{"formula": "Co₂SnZr", "sg": "Fm-3m, No. 225", "case": "lattice parameters set to TiCo₂Sn values", "xc": "DFT-PBEsol", "θ_D from the mean sound velocity [K]": 453.0}
{"formula": "CdS₄Zn₃", "sg": "P3m1, No. 156", "case": "+1% biaxial strain parallel to (0001)", "xc": "PET-OMAD-S (machine-learned potential)", "mean atomic volume [Å^3/atom]": 20.8}
{"formula": "α-CsI₃Pb", "sg": "Pm-3m, No. 221", "xc": "PET-OMAD-S+D3(BJ) (machine-learned potential)", "G_Hill [GPa]": 7.63, "modulus of elasticity (Hill average) [GPa]": 19.93, "elastic stiffness c11 [GPa]": 49.57, "elastic stiffness c12 [GPa]": 0.92, "elastic stiffness c44 [GPa]": 2.56, "Poisson's ratio (Hill)": 0.306}
{"formula": "Ba₂O₆SnTi", "sg": "Fm-3m, No. 225", "xc": "DFT-PBE", "a [angstrom]": 8.198, "theoretical density [g/cm³]": 6.477, "average nearest-neighbor distance [angstrom]": 2.187, "shortest center-to-vertex distance in the O coordination polyhedron [angstrom]": 1.996, "maximum first-shell bond length around oxygen [angstrom]": 2.103}
{"formula": "Br₂PPb₂Rb", "sg": "P-6m2, No. 187", "case": "+2% biaxial strain in (0001), no Poisson relaxation", "xc": "DFT-r2SCAN", "lowest zone-center optical phonon frequency (negative if imaginary) [cm-1]": 27.83}
{"formula": "AgAsO₃", "sg": "C2/c, No. 15", "case": "+3.6% [100]/[010] shear strain", "xc": "DFT-PBE", "average nearest-neighbor distance [angstrom]": 1.808, "shortest center-to-vertex distance in the O coordination polyhedron [angstrom]": 1.666, "maximum first-shell bond length around oxygen [angstrom]": 1.810}
{"formula": "BrNaO₃", "sg": "P2₁3, No. 198", "xc": "DFT-PBEsol", "static relative permittivity": 6.4, "experiment": "static permittivity = 5.7 (298 K, at 1 kHz, constant stress)"}
{"formula": "AgLiBi2O6", "sg": "R3", "xc": "MACE-MPA-0 (machine-learned potential)", "formation energy [eV atom⁻¹]": -1.03}
{"formula": "As₂Fe₂K", "sg": "I4/mmm, No. 139", "xc": "MACE-MPA-0 (machine-learned potential)", "formation energy [eV atom⁻¹]": -0.28}
{"formula": "AlGa₃P₄", "sg": "Amm2, No. 38", "case": "-1% biaxial strain parallel to (001)", "xc": "PBEsol+D3", "orientationally averaged effective hole mass (harmonic average) [m_0]": 0.225}
{"formula": "FeO₃Sc", "sg": "R32, No. 155", "case": "lattice parameters set to FeGaO₃ values", "xc": "DFT-r2SCAN", "maximum spin magnetic moment on a single atom [Bohr magnetons]": 3.716, "experiment": "unstrained FeO3Sc (R3c): ordered moment = 3.71 μB (for Fe, roughly, at 5 K)"}
{"formula": "BrMoPZr", "sg": "Pmm2, No. 25", "xc": "DFT-r2SCAN", "remark": "doubtful: it includes the strain energy of another functional's geometry", "formation energy [eV atom⁻¹]": -0.66}
{"formula": "C₅Si₄Sn", "sg": "P3m1, No. 156", "xc": "GW (G₀W₀@PBE)", "theoretical minimum direct energy gap [eV]": 3.032}
{"formula": "Ag₂AuSn", "sg": "Ama2, No. 40", "xc": "DFT-PBEsol", "formation energy [eV atom⁻¹]": -0.07}
{"formula": "cubic O₃SrTi", "sg": "Pm-3m, No. 221", "case": "-1% [110] uniaxial strain", "xc": "DFT-PBE", "theoretical minimum direct energy gap [eV]": 2.157, "experiment": "unstrained O3SrTi (cubic perovskite, Pm-3m): smallest direct gap = 3.75 eV"}
{"formula": "As₃IZn₂", "sg": "C2/c, No. 15", "case": "+0.75% [010] uniaxial strain", "xc": "HSE06@PBE", "theoretical band gap [eV]": 1.58}
{"formula": "ClIn₄O₄P", "sg": "C2/m, No. 12", "xc": "DFT-PBE", "theoretical density [g/cm³]": 5.306, "average nearest-neighbor distance [angstrom]": 2.260, "a [angstrom]": 12.76, "length of lattice vector b [angstrom]": 3.645, "cell parameter along the c axis [angstrom]": 8.388, "β angle of the conventional unit cell [deg]": 108.9}
{"formula": "KNbO3", "sg": "P4mm", "xc": "DFT-PBEsol", "ΔE (vs. Pm-3m phase) [meV per atom]": -4.50}
{"formula": "Hg₂SSe", "sg": "P3m1, No. 156", "xc": "DFT-PBE", "G_Hill [GPa]": 14.13, "modulus of elasticity (Hill average) [GPa]": 38.46, "elastic stiffness c11 [GPa]": 65.76, "elastic stiffness c12 [GPa]": 39.32, "elastic stiffness c13 [GPa]": 31.43, "elastic stiffness c33 [GPa]": 77.76}
{"formula": "CoNiSi₄", "sg": "P4/mmm, No. 123", "case": "+1.5% biaxial strain parallel to (001)", "xc": "DFT-PBEsol", "remark": "doubtful", "energy relative to the unstrained structure [meV per atom]": 3.745}
{"formula": "AgGe₂MgNi₂", "sg": "Pmn2₁, No. 31", "case": "+3.38% [100]/[010] shear strain", "xc": "PW91", "average DOS within approximately ±0.4 eV of the Fermi level [states/eV per atom]": 0.404}
{"formula": "PtS₃SeSn", "sg": "P3m1, No. 156", "case": "-1.6% biaxial strain parallel to (0001)", "xc": "GW (G₀W₀@PBE)", "theoretical minimum direct energy gap [eV]": 1.981}
{"formula": "Cd₃S₃SeZn", "sg": "R3m, No. 160", "xc": "DFT-PBEsol", "formation energy [eV atom⁻¹]": -0.64}
{"formula": "AsIn", "sg": "P6₃/mmc, No. 194", "xc": "PET-OMat-S (machine-learned potential)", "formation energy [eV atom⁻¹]": 0.00, "experiment": "AsIn (F-43m): formation enthalpy = -58.6 kJ/mol (298 K)"}